1. inverse spinel Zn2SnO4 (space group Imma), plane: (1 0 0), donors: 5, acceptors: 5, bias: 0.3, permittivity: 2.8: HSE06 with spin-orbit coupling calculated minimum direct gap minus fundamental gap 0.00 eV, n-region electron density-of-states mass mde 0.27 m_0
2. MgHg4Te5 (space group I-4m2, No. 119): r2SCAN+rVV10 volume per atom 34 Å³/atom
3. ZrGeO4 (space group I4_1/a, No. 88): G0W0@r2SCAN (with r2SCAN's spin-orbit coupling added) calculated minimum direct band gap (G0W0+SOC) 6.48 eV, calculated G0W0+SOC direct–fundamental gap difference 0.16 eV
4. Sc2MoO6 (space group P42/mnm): DFT-r2SCAN highest principal lattice thermal conductivity (LTC) at room temperature from an r2SCAN phonon BTE calculation 7.26 W/mK
5. cubic CaF2: DFT-HSE06 calculated minimum direct band gap 9.72 eV [lab value: smallest direct gap 12.1 eV (far-UV reflectance)]
6. Y3Bi2Te (space group P-3m1, No. 164): r2SCAN+rVV10 total magnetic moment per atom 0.0 Bohr magnetons per atom
7. Nb3Mo3SnGe (space group R3, No. 146): a learned potential, harmonic, on a structure that the potential relaxed and DFT didn't frequency of the softest zone-centre optic mode with a machine-learning interatomic potential (negative when imaginary) 128 cm⁻¹, highest Γ-point phonon frequency without LO-TO splitting (machine-learning potential) 284 cm⁻¹, minimum phonon frequency over cell-doubling q-points with a machine-learned interatomic potential (negative values denote imaginary frequencies) 87 cm⁻¹, MLIP minimum phonon frequency ω_min (negative if imaginary, otherwise 0) 0 cm⁻¹, maximum phonon frequency (machine-learning potential) 288 cm⁻¹, average vibrational frequency calculated with a machine-learned force field 187 cm⁻¹
8. La4SiO2 (space group Cmcm, No. 63): DFT-r2SCAN volume per atom 23 Å³/atom
9. SrAgP (space group P63/mmc): DD-r2SCANH with spin-orbit coupling calculated bandgap 1.0 eV
10. FeSi-type ZrSb: Ziman's formula (on r2SCAN's electron-phonon coupling, with PBEsol's spin-orbit correction) phonon-limited TCR at room temperature (r2SCAN, including any SOC correction) 0.360 % per K
11. layered perovskite Sr2TiO4, gap: own: MPB, on r2SCAN with the gap of HSE06 lower wavelength bound of a waveguide's anomalous-dispersion regime 674 nm
12. SrBiVO5 (space group P-1, No. 2): DFT-r2SCAN enthalpy of formation -2.5 eV/atom